compound	space group	functional	remark	result	experiment
LiI	Fm-3m	GGA-PBE	-	calculated Eg^dir 4.497 eV	band gap 5.9 eV
cubic Ba	Im3̄m	GGA-PBEsol	doubtful	cell volume per atom 58.1 Å³ per atom	volume 63.44 Å³/atom (300 K, diffraction)
PtRhCu6	P-6m2	GGA-PBEsol	-	electronic density of states near the Fermi level (within about 0.2 eV) 0.588 states/eV per atom; polycrystalline shear modulus in the Voigt-Reuss-Hill approximation 46.89 GPa; VRH Young's modulus 130.2 GPa; c11 263.0 GPa; c12 192.5 GPa; c13 131.3 GPa	-
trigonal WAlCO	P3m1	GGA-PBE	-	ΔHf -0.68 eV per atom	-